Relaxed structures from a DFT study of Cr on Zn's site in ZnSe (F-43m)

They can include metastable forms and reference structures, such as a clean host or a free molecule. Learned potentials proposed many of the starting structures, and made any amorphous part.

A periodic cell (CrSe27Zn26, net moment 4 μB), relaxed in r2SCAN:
54
Lattice="-8.4998 0 8.4998 0 8.4998 8.4998 -8.4998 8.4998 0" pbc="T T T"
Zn -2.821 0.02 2.828
Zn -5.658 2.831 2.842
Zn -8.478 5.659 2.846
Se -4.248 4.247 4.257
Se -7.079 7.079 4.259
Se -9.91 9.916 4.257
Zn -0.017 5.651 5.638
Zn -2.852 2.825 5.676
Zn -8.51 2.855 5.654
Zn -11.331 5.673 5.666
Zn -5.666 5.67 5.679
Zn -8.498 8.506 5.673
Se -7.085 4.241 7.085
Se -9.916 7.077 7.086
Se -4.243 7.081 7.082
Se -12.773 9.9 7.099
Se -7.08 9.916 7.086
Se -9.925 12.732 7.073
Zn -11.336 2.856 8.484
Zn -5.67 2.851 8.516
Zn -8.504 5.665 8.501
Zn -2.83 5.668 8.487
Cr -16.983 8.499 8.492
Zn -11.337 8.502 8.502
Zn -5.663 8.507 8.497
Zn -8.5 11.344 8.499
Zn -5.661 14.157 8.498
Se -9.922 4.247 9.92
Se -12.764 7.082 9.912
Se -7.082 7.077 9.909
Se -9.916 9.914 9.91
Se -4.241 9.916 9.908
Se -7.071 12.732 9.924
Se -12.736 12.756 9.913
Se -9.898 15.555 9.918
Se -15.562 9.957 9.975
Zn -11.344 5.675 11.325
Zn -5.668 5.671 11.322
Zn -14.166 8.513 11.343
Zn -8.503 8.503 11.323
Zn -11.336 11.336 11.327
Zn -8.5 2.865 11.351
Se -9.92 7.077 12.739
Se -12.746 9.916 12.748
Se -9.921 12.754 12.736
Se -12.745 15.585 12.741
Se -7.094 9.908 12.752
Se -15.573 12.754 12.751
Zn -11.333 8.511 14.151
Zn -5.685 8.494 14.169
Zn -14.165 11.336 14.162
Se -9.955 9.95 15.546
Se -12.751 12.751 15.572
Se -15.59 15.508 15.563

A periodic cell (CrSe27Zn26, charge +2, net moment 2 μB), relaxed in HSE06:
54
Lattice="-8.4998 0 8.4998 0 8.4998 8.4998 -8.4998 8.4998 0" pbc="T T T"
Zn -2.863 2.871 0.069
Zn -5.624 5.637 0.06
Zn -5.665 2.855 2.836
Zn -2.842 5.673 2.841
Zn -2.885 0.086 2.884
Zn -0.067 2.874 2.864
Zn -8.444 5.636 2.875
Zn -5.643 8.46 2.857
Se -4.249 4.251 4.251
Se -7.086 7.091 4.26
Se -9.908 9.912 4.269
Zn -5.615 0.087 5.614
Zn -8.436 2.868 5.64
Zn -0.059 5.637 5.623
Zn -2.856 8.459 5.644
Zn -2.835 2.854 5.662
Zn -11.315 5.677 5.685
Zn -5.66 5.672 5.656
Zn -8.497 8.505 5.69
Zn -5.676 11.318 5.678
Se -7.089 4.266 7.087
Se -9.914 7.085 7.084
Se -4.262 7.092 7.085
Se -12.728 9.913 7.09
Se -7.085 9.916 7.086
Se -9.907 12.741 7.091
Zn -5.635 2.874 8.428
Zn -2.878 5.636 8.436
Zn -8.5 5.698 8.5
Zn -11.308 8.504 8.502
Zn -5.691 8.505 8.497
Zn -8.5 11.317 8.5
Cr -8.491 16.922 8.507
Se -15.655 9.864 9.839
Se -9.911 4.266 9.912
Se -12.737 7.092 9.915
Se -7.084 7.085 9.916
Se -9.913 9.916 9.915
Se -4.27 9.913 9.91
Se -12.75 12.74 9.923
Se -7.091 12.741 9.909
Se -9.913 15.617 9.904
Zn -5.684 5.679 11.315
Zn -8.503 8.505 11.309
Zn -11.321 11.318 11.324
Se -9.914 7.092 12.74
Se -7.09 9.913 12.731
Se -15.575 12.74 12.75
Se -12.749 9.916 12.751
Se -9.92 12.74 12.753
Se -12.748 15.566 12.751
Se -12.747 12.74 15.58
Se -15.589 15.617 15.592
Se -9.834 9.849 15.673

A periodic cell (CrSe27Zn26, charge +1, net moment 3 μB), relaxed in HSE06:
54
Lattice="-8.4998 0 8.4998 0 8.4998 8.4998 -8.4998 8.4998 0" pbc="T T T"
Zn -5.657 5.675 0.032
Zn -5.666 2.842 2.831
Zn -2.823 5.637 2.826
Zn -8.47 5.674 2.845
Zn -2.852 0.054 2.853
Zn -5.604 8.443 2.897
Zn -8.508 11.342 2.858
Se -4.248 4.237 4.252
Se -7.078 7.069 4.275
Se -9.904 9.911 4.262
Zn -5.65 0.055 5.648
Zn -2.895 8.45 5.603
Zn -2.83 2.842 5.669
Zn -5.672 5.638 5.677
Zn -11.325 5.681 5.675
Zn -0.03 5.676 5.657
Zn -8.494 8.5 5.684
Zn -5.678 11.337 5.677
Se -7.095 4.217 7.094
Se -9.909 7.076 7.09
Se -4.267 7.073 7.082
Se -12.738 9.912 7.095
Se -7.085 9.917 7.089
Se -9.911 12.752 7.088
Cr -8.498 0.083 8.499
Zn -8.5 5.665 8.5
Zn -2.84 5.676 8.47
Zn -11.317 8.499 8.504
Zn -5.681 8.501 8.497
Zn -14.147 11.339 8.491
Zn -8.498 11.336 8.501
Zn -2.858 11.345 8.502
Se -9.904 4.216 9.906
Se -12.726 7.07 9.923
Se -7.089 7.076 9.91
Se -9.912 9.917 9.913
Se -4.256 9.913 9.905
Se -12.742 12.759 9.916
Se -7.084 12.751 9.917
Se -9.878 15.637 9.886
Se -15.534 9.844 9.97
Zn -5.675 5.681 11.323
Zn -8.503 8.501 11.316
Zn -11.322 11.338 11.32
Se -9.918 7.073 12.729
Se -12.751 9.94 12.748
Se -7.093 9.914 12.739
Se -9.919 12.762 12.739
Se -15.58 12.762 12.76
Se -12.751 15.585 12.752
Zn -8.496 11.344 14.139
Se -9.969 9.858 15.529
Se -12.761 12.764 15.58
Se -15.614 15.636 15.62

A periodic cell (CrSe27Zn26, net moment 4 μB), relaxed in HSE06:
54
Lattice="-8.4998 0 8.4998 0 8.4998 8.4998 -8.4998 8.4998 0" pbc="T T T"
Zn -5.657 5.649 0.014
Cr -8.497 8.489 0.009
Zn -5.656 2.819 2.839
Zn -2.841 5.676 2.834
Zn -11.315 8.503 2.82
Zn -8.477 5.642 2.854
Se -7.076 7.081 4.25
Se -9.908 9.911 4.244
Se -4.249 4.241 4.251
Zn -0.024 5.643 5.645
Zn -2.846 2.818 5.66
Zn -8.5 2.868 5.656
Zn -11.334 5.681 5.666
Zn -5.66 5.676 5.665
Zn -8.497 8.503 5.665
Se -7.079 4.26 7.082
Se -9.917 7.086 7.085
Se -4.241 7.082 7.079
Se -12.765 9.908 7.092
Se -7.078 9.911 7.082
Se -9.924 12.722 7.075
Zn -11.335 2.862 8.493
Zn -5.662 2.865 8.505
Zn -2.843 5.65 8.481
Zn -8.5 5.678 8.499
Zn -11.34 8.503 8.503
Zn -5.66 8.503 8.496
Zn -8.5 11.331 8.499
Se -9.919 4.261 9.919
Se -12.758 7.081 9.92
Se -7.081 7.086 9.917
Se -9.919 9.911 9.918
Se -4.234 9.909 9.91
Se -7.073 12.723 9.924
Se -12.745 12.756 9.924
Se -9.912 15.509 9.927
Se -15.547 9.973 9.966
Zn -8.5 2.873 11.345
Zn -5.665 5.682 11.332
Zn -14.163 8.521 11.34
Zn -8.503 8.504 11.335
Zn -11.335 11.337 11.334
Se -9.925 12.755 12.749
Se -9.921 7.08 12.75
Se -12.747 9.922 12.752
Se -7.088 9.911 12.757
Se -15.571 12.756 12.753
Se -12.748 15.596 12.75
Zn -11.333 8.521 14.16
Zn -5.685 8.501 14.177
Zn -14.164 11.338 14.166
Se -9.947 9.968 15.54
Se -12.75 12.755 15.577
Se -15.588 15.51 15.573

A periodic cell (CrSe27Zn26, charge -1, net moment 5 μB), relaxed in HSE06:
54
Lattice="-8.4998 0 8.4998 0 8.4998 8.4998 -8.4998 8.4998 0" pbc="T T T"
Cr -0.005 0.005 0.006
Se -7.08 7.079 4.245
Se -9.92 9.915 4.246
Se -4.25 4.246 4.25
Zn -5.67 5.677 5.67
Zn -8.5 8.505 5.655
Zn -11.33 11.336 5.67
Se -7.078 4.243 7.082
Se -9.918 7.08 7.083
Se -4.243 7.078 7.082
Se -12.754 9.915 7.079
Se -7.079 9.913 7.081
Se -9.915 12.75 7.084
Zn -8.5 5.662 8.499
Zn -11.346 8.506 8.499
Zn -5.654 8.505 8.5
Zn -14.17 11.334 8.526
Zn -8.499 11.345 8.5
Zn -11.329 14.173 8.523
Se -9.918 4.243 9.92
Se -12.754 7.077 9.919
Se -7.081 7.08 9.918
Se -9.919 9.914 9.92
Se -4.243 9.915 9.923
Se -12.75 12.748 9.919
Se -7.081 12.751 9.917
Se -15.537 9.961 9.962
Se -9.961 15.53 9.965
Zn -11.33 5.677 11.329
Zn -14.17 8.533 11.328
Zn -8.5 8.506 11.344
Zn -16.974 11.334 11.328
Zn -11.341 11.345 11.341
Zn -5.671 11.335 11.328
Zn -14.161 14.167 11.338
Zn -8.522 14.172 11.331
Zn -11.327 16.978 11.328
Se -15.58 12.748 12.749
Se -9.916 7.078 12.755
Se -12.748 9.916 12.751
Se -7.076 9.914 12.755
Se -9.918 12.746 12.753
Se -12.749 15.58 12.751
Zn -11.327 8.532 14.171
Zn -14.157 11.345 14.158
Zn -8.524 11.334 14.17
Zn -16.975 14.174 14.17
Zn -11.338 14.166 14.161
Zn -14.173 16.977 14.172
Se -9.958 9.961 15.538
Se -15.539 15.535 15.54
Se -12.746 12.747 15.582
Zn -11.327 11.333 16.972
Zn -14.171 14.174 16.974

A periodic cell (CrSe27Zn26, charge +4), relaxed in HSE06:
54
Lattice="-8.4998 0 8.4998 0 8.4998 8.4998 -8.4998 8.4998 0" pbc="T T T"
Zn -5.59 5.593 0.117
Zn -2.992 2.993 0.162
Zn -5.659 2.849 2.841
Zn -2.929 0.119 2.932
Zn -8.382 5.591 2.911
Zn -2.85 5.657 2.851
Zn -0.15 2.974 2.975
Zn -5.547 8.364 2.953
Se -4.247 4.232 4.253
Se -7.092 7.089 4.279
Se -9.895 9.885 4.278
Zn -8.339 2.99 5.511
Zn -2.983 8.35 5.517
Zn -5.566 0.12 5.568
Zn -0.117 5.588 5.587
Zn -5.649 5.657 5.649
Zn -2.837 2.848 5.662
Zn -11.308 5.699 5.691
Zn -8.488 8.493 5.722
Zn -5.702 11.315 5.698
Se -7.101 4.274 7.105
Se -9.915 7.085 7.085
Se -4.276 7.091 7.099
Se -12.721 9.886 7.105
Se -7.086 9.913 7.087
Se -9.897 12.72 7.103
Zn -5.526 2.973 8.351
Zn -2.912 5.589 8.383
Zn -8.5 5.734 8.499
Zn -11.277 8.494 8.511
Zn -5.725 8.497 8.491
Zn -8.497 11.287 8.503
Cr -8.49 16.956 8.509
Se -15.737 9.754 9.755
Se -9.81 15.691 9.809
Se -9.894 4.274 9.898
Se -12.72 7.089 9.907
Se -7.083 7.084 9.916
Se -9.913 9.913 9.913
Se -4.274 9.885 9.899
Se -7.095 12.72 9.904
Se -12.739 12.76 9.945
Zn -5.691 5.697 11.308
Zn -8.509 8.497 11.275
Zn -11.301 11.316 11.298
Se -9.902 7.091 12.723
Se -7.1 9.885 12.725
Se -12.756 9.969 12.743
Se -9.949 12.762 12.736
Se -12.748 15.558 12.75
Se -15.554 12.761 12.76
Se -12.764 12.764 15.55
Se -15.686 15.691 15.693
Se -9.736 9.733 15.77

A periodic cell (CrSe27Zn26, charge -2), relaxed in HSE06 with forces of up to 0.11 eV/Å left:
54
Lattice="-8.4998 0 8.4998 0 8.4998 8.4998 -8.4998 8.4998 0" pbc="T T T"
Se -7.078 7.07 4.248
Se -9.917 9.905 4.236
Se -4.247 4.234 4.254
Zn -8.493 8.502 5.65
Zn -5.677 5.661 5.678
Zn -2.834 8.491 5.662
Zn -11.327 11.32 5.673
Se -7.08 4.213 7.091
Se -9.915 7.075 7.083
Se -4.244 7.062 7.092
Se -12.765 9.906 7.082
Se -7.078 9.916 7.082
Se -9.919 12.751 7.081
Cr -8.548 0.143 8.45
Zn -8.502 5.644 8.497
Zn -11.351 8.502 8.505
Zn -5.65 8.506 8.497
Zn -8.497 11.354 8.504
Zn -14.174 11.302 8.559
Zn -11.274 14.22 8.551
Se -9.797 15.665 9.817
Se -9.906 4.212 9.92
Se -12.752 7.072 9.923
Se -7.083 7.072 9.915
Se -15.605 9.858 9.902
Se -9.92 9.915 9.92
Se -4.229 9.899 9.924
Se -7.074 12.747 9.926
Se -12.737 12.763 9.907
Zn -11.324 5.659 11.32
Zn -14.168 8.523 11.335
Zn -8.503 8.506 11.347
Zn -16.94 11.306 11.334
Zn -5.667 11.318 11.327
Zn -14.152 14.164 11.345
Zn -8.536 14.21 11.291
Zn -11.27 16.919 11.28
Zn -11.343 11.346 11.351
Se -9.909 7.061 12.75
Se -9.914 12.766 12.739
Se -12.739 9.913 12.758
Se -7.073 9.901 12.764
Se -15.586 12.767 12.766
Se -12.751 15.602 12.752
Zn -14.148 11.345 14.155
Zn -8.535 11.324 14.15
Zn -16.951 14.221 14.223
Zn -11.345 14.161 14.153
Zn -14.226 16.921 14.228
Se -9.952 9.918 15.547
Se -12.761 12.767 15.585
Se -15.683 15.661 15.704
Zn -11.346 11.327 16.962
Zn -14.208 14.21 16.965

A periodic cell (CrSe27Zn26, charge -2, net moment 4 μB), relaxed in HSE06:
54
Lattice="-8.4998 0 8.4998 0 8.4998 8.4998 -8.4998 8.4998 0" pbc="T T T"
Se -7.075 7.073 4.247
Se -9.911 9.911 4.248
Se -4.247 4.239 4.252
Zn -5.67 5.662 5.674
Zn -8.492 8.497 5.661
Zn -11.329 11.327 5.672
Se -7.082 4.23 7.083
Se -9.913 7.079 7.087
Se -4.241 7.073 7.08
Se -12.753 9.91 7.089
Se -7.079 9.915 7.085
Se -9.916 12.75 7.083
Cr -8.514 0.066 8.486
Zn -8.5 5.652 8.5
Zn -11.339 8.498 8.507
Zn -5.656 8.498 8.495
Zn -14.171 11.329 8.527
Zn -8.496 11.345 8.503
Zn -11.32 14.182 8.521
Se -9.916 4.23 9.917
Se -12.753 7.073 9.924
Se -7.085 7.079 9.914
Se -9.915 9.915 9.919
Se -4.241 9.911 9.914
Se -12.745 12.753 9.914
Se -7.077 12.751 9.923
Se -9.945 15.552 9.948
Se -15.529 9.959 9.971
Zn -11.326 5.663 11.329
Zn -5.665 5.669 11.335
Zn -14.168 8.52 11.331
Zn -8.504 8.498 11.342
Zn -16.973 11.329 11.329
Zn -11.336 11.343 11.34
Zn -5.667 11.325 11.332
Zn -8.516 14.185 11.32
Zn -11.319 16.982 11.322
Se -12.752 9.918 12.747
Se -9.911 12.758 12.743
Se -9.92 7.073 12.758
Se -7.085 9.911 12.756
Se -15.584 12.753 12.755
Se -12.748 15.586 12.751
Zn -11.336 8.518 14.162
Zn -14.159 11.343 14.163
Zn -8.526 11.333 14.166
Zn -16.978 14.183 14.179
Zn -11.334 14.167 14.165
Zn -14.178 16.982 14.179
Se -9.983 9.971 15.515
Se -12.756 12.759 15.588
Se -15.552 15.552 15.554
Zn -11.332 11.333 16.973
Zn -14.179 14.184 16.983

A periodic cell (CrSe27Zn26, charge +4, net moment 2 μB), relaxed in HSE06:
54
Lattice="-8.4998 0 8.4998 0 8.4998 8.4998 -8.4998 8.4998 0" pbc="T T T"
Zn -2.862 2.87 0.07
Zn -5.622 5.636 0.055
Zn -5.658 2.855 2.844
Zn -2.881 0.062 2.879
Zn -0.07 2.873 2.866
Zn -8.447 5.636 2.875
Zn -5.643 8.478 2.855
Se -4.248 4.259 4.252
Se -7.089 7.084 4.257
Se -9.919 9.907 4.263
Zn -5.619 0.062 5.62
Zn -8.432 2.87 5.637
Zn -0.058 5.633 5.622
Zn -2.854 8.475 5.647
Zn -2.84 2.851 5.657
Zn -11.326 5.68 5.671
Zn -5.664 5.685 5.661
Zn -8.51 8.525 5.678
Zn -5.676 11.347 5.675
Se -7.084 4.266 7.084
Se -9.918 7.065 7.082
Se -4.261 7.086 7.088
Se -12.733 9.908 7.079
Se -7.088 9.895 7.089
Se -9.914 12.73 7.084
Zn -5.633 2.873 8.428
Zn -2.88 5.632 8.439
Zn -8.499 5.7 8.5
Zn -11.32 8.526 8.488
Zn -5.68 8.525 8.512
Zn -8.499 11.351 8.5
Cr -8.492 16.949 8.508
Se -9.914 4.267 9.916
Se -12.739 7.083 9.913
Se -7.08 7.066 9.919
Se -15.639 9.876 9.856
Se -9.91 9.895 9.912
Se -4.266 9.91 9.922
Se -12.752 12.727 9.918
Se -7.083 12.731 9.918
Se -9.896 15.607 9.887
Zn -11.336 5.685 11.338
Zn -5.674 5.677 11.328
Zn -8.488 8.525 11.321
Zn -11.323 11.346 11.324
Se -9.909 7.087 12.741
Se -7.079 9.909 12.737
Se -15.58 12.728 12.747
Se -12.747 9.907 12.752
Se -9.919 12.725 12.755
Se -12.749 15.559 12.75
Se -12.744 12.725 15.582
Se -15.608 15.607 15.608
Se -9.85 9.864 15.653

A periodic cell (CrSe27Zn26, charge -2, net moment 6 μB), relaxed in HSE06:
54
Lattice="-8.4998 0 8.4998 0 8.4998 8.4998 -8.4998 8.4998 0" pbc="T T T"
Se -7.077 7.076 4.246
Se -9.915 9.915 4.247
Se -4.25 4.24 4.25
Zn -11.334 5.669 5.665
Zn -5.668 5.67 5.668
Zn -8.495 8.501 5.658
Zn -11.332 11.33 5.668
Se -7.079 4.242 7.08
Se -9.915 7.082 7.086
Se -4.245 7.075 7.079
Se -12.754 9.915 7.083
Se -7.079 9.915 7.081
Se -9.917 12.747 7.082
Cr -8.499 0.025 8.503
Zn -8.5 5.659 8.499
Zn -11.343 8.502 8.504
Zn -5.656 8.502 8.495
Zn -14.17 11.336 8.522
Zn -8.499 11.34 8.501
Zn -11.327 14.175 8.516
Se -9.919 4.243 9.92
Se -12.754 7.076 9.921
Se -7.084 7.082 9.915
Se -9.919 9.915 9.919
Se -4.244 9.914 9.918
Se -7.08 12.748 9.919
Se -12.746 12.753 9.917
Se -15.526 9.969 9.974
Se -9.959 15.532 9.962
Zn -11.332 5.67 11.331
Zn -5.665 5.67 11.334
Zn -14.166 8.523 11.333
Zn -8.504 8.502 11.342
Zn -16.978 11.337 11.329
Zn -11.338 11.343 11.341
Zn -5.669 11.329 11.33
Zn -8.515 14.174 11.328
Zn -11.324 16.983 11.324
Se -9.915 12.752 12.75
Se -9.92 7.075 12.754
Se -12.748 9.918 12.751
Se -7.082 9.914 12.754
Se -15.582 12.754 12.752
Se -12.749 15.584 12.75
Zn -11.331 8.524 14.167
Zn -14.159 11.344 14.161
Zn -8.522 11.333 14.171
Zn -16.984 14.176 14.172
Zn -14.176 16.982 14.175
Se -9.969 9.966 15.529
Se -15.539 15.533 15.54
Se -12.75 12.753 15.585
Zn -11.328 11.334 16.976
Zn -14.172 14.175 16.983

A periodic cell (CrSe27Zn26, charge +2, net moment 2 μB), relaxed in DD-RSH-CAM with forces of up to 0.10 eV/Å left:
54
Lattice="-8.4998 0 8.4998 0 8.4998 8.4998 -8.4998 8.4998 0" pbc="T T T"
Zn -2.831 2.838 0.042
Zn -0.041 2.841 2.832
Zn -5.685 2.881 2.817
Zn -2.84 5.68 2.842
Zn -5.659 8.496 2.839
Zn -2.901 0.089 2.899
Zn -8.493 5.66 2.874
Se -4.249 4.243 4.25
Se -7.085 7.089 4.251
Se -9.917 9.922 4.277
Zn -5.598 0.089 5.599
Zn -8.462 2.836 5.671
Zn -2.815 2.88 5.682
Zn -11.318 5.673 5.682
Zn -5.661 5.68 5.656
Zn -8.498 8.503 5.68
Zn -2.836 8.496 5.665
Zn -5.671 11.329 5.673
Se -7.083 4.259 7.081
Se -9.914 7.08 7.085
Se -4.257 7.088 7.083
Se -12.719 9.924 7.081
Se -7.085 9.914 7.086
Se -9.893 12.785 7.105
Zn -5.666 2.842 8.455
Zn -14.123 5.66 8.51
Zn -8.5 5.686 8.5
Zn -2.875 5.661 8.486
Zn -11.318 8.504 8.502
Zn -5.681 8.504 8.498
Zn -8.499 11.334 8.5
Cr -8.494 16.828 8.504
Se -15.647 9.855 9.848
Se -9.917 4.26 9.918
Se -12.744 7.088 9.917
Se -7.083 7.08 9.916
Se -9.913 9.914 9.915
Se -4.28 9.924 9.919
Se -12.77 12.721 9.919
Se -7.105 12.787 9.896
Se -9.998 15.604 9.995
Zn -5.68 5.674 11.319
Zn -8.501 8.504 11.319
Zn -11.326 11.329 11.328
Se -9.914 7.089 12.747
Se -7.082 9.923 12.723
Se -15.579 12.721 12.729
Se -12.747 9.919 12.752
Se -9.919 12.719 12.774
Se -12.748 15.559 12.751
Zn -8.51 5.662 14.126
Se -15.499 15.604 15.505
Se -12.725 12.72 15.582
Se -9.847 9.848 15.658

A periodic cell (CrSe27Zn26, charge +1, net moment 3 μB), relaxed in DD-RSH-CAM with forces of up to 0.10 eV/Å left:
54
Lattice="-8.4998 0 8.4998 0 8.4998 8.4998 -8.4998 8.4998 0" pbc="T T T"
Zn -5.657 5.672 0.032
Zn -5.666 2.84 2.831
Zn -2.821 5.635 2.824
Zn -8.47 5.672 2.845
Zn -2.849 0.049 2.85
Zn -5.599 8.437 2.902
Zn -8.505 11.342 2.86
Se -4.248 4.238 4.252
Se -7.08 7.069 4.277
Se -9.903 9.911 4.261
Zn -2.901 8.443 5.597
Zn -5.653 0.051 5.652
Zn -2.829 2.841 5.67
Zn -5.674 5.636 5.679
Zn -11.326 5.681 5.674
Zn -0.029 5.674 5.658
Zn -8.495 8.5 5.686
Zn -5.68 11.339 5.678
Se -7.096 4.215 7.096
Se -9.909 7.076 7.09
Se -4.269 7.073 7.084
Se -12.739 9.912 7.095
Se -7.085 9.918 7.089
Se -9.91 12.752 7.089
Cr -8.5 0.099 8.498
Zn -8.5 5.665 8.5
Zn -2.84 5.674 8.471
Zn -11.316 8.499 8.503
Zn -5.682 8.501 8.498
Zn -14.145 11.339 8.494
Zn -8.498 11.334 8.501
Zn -2.861 11.346 8.501
Se -9.901 4.214 9.904
Se -12.724 7.07 9.92
Se -7.088 7.076 9.91
Se -9.912 9.918 9.913
Se -4.255 9.912 9.905
Se -12.741 12.762 9.917
Se -7.085 12.751 9.916
Se -9.868 15.637 9.877
Se -15.528 9.846 9.976
Zn -5.674 5.681 11.324
Zn -8.502 8.501 11.315
Zn -11.322 11.339 11.319
Se -9.916 7.072 12.727
Se -12.751 9.945 12.748
Se -7.093 9.914 12.74
Se -9.921 12.765 12.739
Se -15.579 12.764 12.76
Se -12.751 15.586 12.752
Zn -8.497 11.346 14.137
Se -9.979 9.864 15.52
Se -12.762 12.766 15.579
Se -15.622 15.636 15.63

A periodic cell (CrSe27Zn26, charge -1, net moment 5 μB), relaxed in DD-RSH-CAM:
54
Lattice="-8.4998 0 8.4998 0 8.4998 8.4998 -8.4998 8.4998 0" pbc="T T T"
Cr -0.005 0.005 0.006
Se -7.08 7.079 4.245
Se -9.92 9.915 4.246
Se -4.25 4.246 4.25
Zn -5.67 5.677 5.67
Zn -8.5 8.505 5.655
Zn -11.33 11.336 5.67
Se -7.078 4.243 7.082
Se -9.918 7.08 7.083
Se -4.243 7.078 7.082
Se -12.754 9.915 7.079
Se -7.079 9.913 7.081
Se -9.915 12.75 7.084
Zn -8.5 5.662 8.499
Zn -11.346 8.506 8.499
Zn -5.654 8.505 8.5
Zn -14.17 11.334 8.526
Zn -8.499 11.345 8.5
Zn -11.329 14.173 8.523
Se -9.918 4.243 9.92
Se -12.754 7.077 9.919
Se -7.081 7.08 9.918
Se -9.919 9.914 9.92
Se -4.243 9.915 9.923
Se -12.75 12.748 9.919
Se -7.081 12.751 9.917
Se -15.537 9.961 9.962
Se -9.961 15.53 9.965
Zn -11.33 5.677 11.329
Zn -14.17 8.533 11.328
Zn -8.5 8.506 11.344
Zn -16.974 11.334 11.328
Zn -11.341 11.345 11.341
Zn -5.671 11.335 11.328
Zn -14.161 14.167 11.338
Zn -8.522 14.172 11.331
Zn -11.327 16.978 11.328
Se -15.58 12.748 12.749
Se -9.916 7.078 12.755
Se -12.748 9.916 12.751
Se -7.076 9.914 12.755
Se -9.918 12.746 12.753
Se -12.749 15.58 12.751
Zn -11.327 8.532 14.171
Zn -14.157 11.345 14.158
Zn -8.524 11.334 14.17
Zn -16.975 14.174 14.17
Zn -11.338 14.166 14.161
Zn -14.173 16.977 14.172
Se -9.958 9.961 15.538
Se -15.539 15.535 15.54
Se -12.746 12.747 15.582
Zn -11.327 11.333 16.972
Zn -14.171 14.174 16.974

A periodic cell (CrSe27Zn26, charge +4), relaxed in DD-RSH-CAM with forces of up to 0.25 eV/Å left:
54
Lattice="-8.4998 0 8.4998 0 8.4998 8.4998 -8.4998 8.4998 0" pbc="T T T"
Zn -5.642 5.648 0.05
Zn -2.871 2.875 0.065
Zn -5.665 2.845 2.845
Zn -2.835 5.671 2.839
Zn -5.652 8.485 2.846
Zn -2.868 0.059 2.87
Zn -0.065 2.873 2.873
Zn -8.451 5.653 2.861
Se -4.249 4.241 4.254
Se -7.083 7.082 4.266
Se -9.919 9.907 4.268
Zn -5.623 0.046 5.626
Zn -8.441 2.866 5.631
Zn -0.052 5.646 5.643
Zn -2.853 8.482 5.646
Zn -2.84 2.844 5.671
Zn -11.327 5.68 5.664
Zn -5.66 5.673 5.663
Zn -8.51 8.525 5.677
Zn -5.68 11.35 5.677
Se -7.085 4.254 7.084
Se -9.914 7.059 7.079
Se -4.265 7.086 7.084
Se -12.733 9.9 7.084
Se -7.083 9.892 7.086
Se -9.911 12.727 7.093
Zn -5.629 2.867 8.439
Zn -2.863 5.65 8.447
Zn -8.493 5.695 8.495
Zn -11.319 8.514 8.49
Zn -5.676 8.525 8.511
Zn -8.5 11.342 8.502
Cr -8.504 16.981 8.508
Se -15.679 9.849 9.823
Se -9.852 15.649 9.845
Se -9.91 4.262 9.912
Se -12.739 7.08 9.919
Se -7.076 7.061 9.914
Se -9.912 9.887 9.913
Se -4.266 9.909 9.921
Se -12.742 12.733 9.915
Se -7.09 12.725 9.917
Zn -5.664 5.678 11.328
Zn -8.488 8.515 11.319
Zn -11.319 11.346 11.319
Se -9.914 7.084 12.741
Se -7.082 9.901 12.738
Se -15.579 12.738 12.748
Se -9.917 12.731 12.745
Se -12.738 15.563 12.74
Se -12.752 9.914 12.751
Se -12.749 12.735 15.58
Se -9.824 9.837 15.687
Se -15.651 15.658 15.652

A periodic cell (CrSe27Zn26, charge -2), relaxed in DD-RSH-CAM with forces of up to 0.13 eV/Å left:
54
Lattice="-8.4998 0 8.4998 0 8.4998 8.4998 -8.4998 8.4998 0" pbc="T T T"
Zn -5.672 5.678 0.016
Zn -5.664 2.829 2.836
Zn -8.485 5.682 2.826
Zn -2.831 5.653 2.83
Zn -11.313 8.488 2.828
Se -9.906 9.918 4.25
Se -4.244 4.237 4.255
Se -7.074 7.081 4.253
Zn -5.672 5.651 5.667
Zn -0.007 5.684 5.676
Zn -8.497 8.503 5.664
Zn -2.848 8.482 5.651
Zn -11.329 11.327 5.673
Zn -5.663 11.335 5.671
Se -7.084 4.236 7.088
Se -9.919 7.082 7.085
Se -4.259 7.068 7.085
Se -12.755 9.916 7.092
Se -7.083 9.914 7.087
Se -9.915 12.746 7.087
Zn -8.506 5.661 8.494
Zn -2.823 5.684 8.495
Zn -11.336 8.505 8.502
Zn -5.662 8.506 8.5
Zn -14.158 11.34 8.521
Zn -8.497 11.332 8.501
Se -9.912 4.237 9.918
Se -12.746 7.08 9.926
Se -7.083 7.078 9.911
Se -15.579 9.909 9.916
Se -9.912 9.915 9.915
Se -4.242 9.912 9.917
Se -7.078 12.743 9.92
Se -12.742 12.759 9.917
Se -9.897 15.589 9.896
Zn -5.659 5.684 11.341
Zn -14.156 8.512 11.347
Zn -8.497 8.504 11.334
Zn -16.973 11.337 11.344
Zn -11.325 11.334 11.342
Se -9.913 7.072 12.741
Se -9.913 12.768 12.739
Se -12.746 9.933 12.754
Se -7.086 9.911 12.755
Se -15.582 12.762 12.756
Se -12.746 15.606 12.752
Zn -8.521 11.345 14.149
Zn -11.337 14.17 14.162
Zn -14.178 16.987 14.179
Se -9.948 9.915 15.555
Se -12.759 12.766 15.591
Se -15.597 15.581 15.599
Cr -8.526 8.501 16.97
Zn -11.349 11.347 16.981
